When Ba6SbB3S12 (P21/c) is calculated with PBE0, the a is 12.996 angstrom, the cell length b is 21.172 angstrom, the cell length c is 8.515 angstrom and the beta is 102.11 degrees. We ran BEEF-vdW on monoclinic zinc tungstate and found that its a is 4.753 angstrom, its cell length b is 5.862 angstrom, its cell length c is 4.968 angstrom and its beta is 90.90 degrees. Measurements on it find a = 4.68, b = 5.712, c = 4.933 Å (wolframite, powder x-ray diffraction, on the paper's own axes). We ran vdW-DF2 on full-Heusler Ni2ZrSn and found that its a is 6.471 angstrom. Measurements on it find a = 6.276 Å (diffraction). We ran vdW-DF3-opt2 on CeCu2Si2 (I4/mmm) and found that its a is 4.072 angstrom and its cell length c is 9.762 angstrom. In the lab, CeCu2Si2 (I4/mmm) shows a = 4.092, c = 9.91 Å (198 K, diffraction). When huntite-type gadolinium iron borate is calculated with rev-vdW-DF2, the a is 9.610 angstrom and the cell length c is 7.595 angstrom. Experimentally, GdFe3(BO3)4 (R32) has a = 9.52, c = 7.544 Å (trigonal huntite type, single crystal, 293 K, hexagonal setting, single-crystal X-ray diffraction). We ran LAK on B4C (Cm) and found that its a is 8.784 angstrom, its cell length b is 5.616 angstrom, its cell length c is 5.071 angstrom and its beta is 118.90 degrees. We ran r2SCAN+rVV10 on Li2SO4·H2O (P21) and found that its a is 5.402 angstrom, its cell length b is 4.757 angstrom, its cell length c is 8.044 angstrom and its beta is 106.80 degrees. Experimentally, Li2SO4·H2O (P21) has a = 5.455, b = 4.869, c = 8.176 Å (diffraction, on the paper's own axes). We ran revTPSS on rutile-type ferrous fluoride and found that its a is 4.679 angstrom and its cell length c is 3.339 angstrom. When it is measured, a = 4.7, c = 3.3 Å (rutile). When C15 ZrCr2 (Fd-3m) is calculated with BEEF-vdW, the a is 7.147 angstrom. Measurements on it find a = 7.204 Å (C15). When orthorhombic lanthanum indate is calculated with PBE+D3, the a is 5.977 angstrom, the cell length b is 8.273 angstrom and the cell length c is 5.736 angstrom. As measured, it has a = 5.933, b = 8.22, c = 5.712 Å (powder XRD, on the paper's own axes). When BaSn2S5 (Pccn) is calculated with r2SCAN+rVV10, the a is 6.673 angstrom, the cell length b is 10.693 angstrom and the cell length c is 11.352 angstrom. In the lab, it shows a = 6.674, b = 10.607, c = 11.394 Å (293 K, diffraction, on the paper's own axes). When tetragonal titanium beryllide is calculated with HSE06 hybrid DFT, the a is 7.315 angstrom and the cell length c is 4.127 angstrom. As measured, it has a = 7.36, c = 4.195 Å (ThMn12 type). When body-centered cubic rubidium is calculated with BLYP, the a is 5.750 angstrom. Experimentally, it has a = 5.59 Å (bcc). When nickel monoxide (Fm-3m) is calculated with r2SCAN+D4, the a is 4.153 angstrom. Experiment gives NiO (Fm-3m) a = 4.168 Å (298 K). When trimanganese tetroxide (I41/amd) is calculated with r2SCAN0, the a is 5.738 angstrom and the cell length c is 9.423 angstrom. In the lab, it shows a = 5.762, c = 9.439 Å (tetragonal). We ran SCAN on Ba2ZnV2O8 (P21/c) and found that its a is 7.921 angstrom, its cell length b is 16.139 angstrom, its cell length c is 6.141 angstrom and its beta is 90.47 degrees.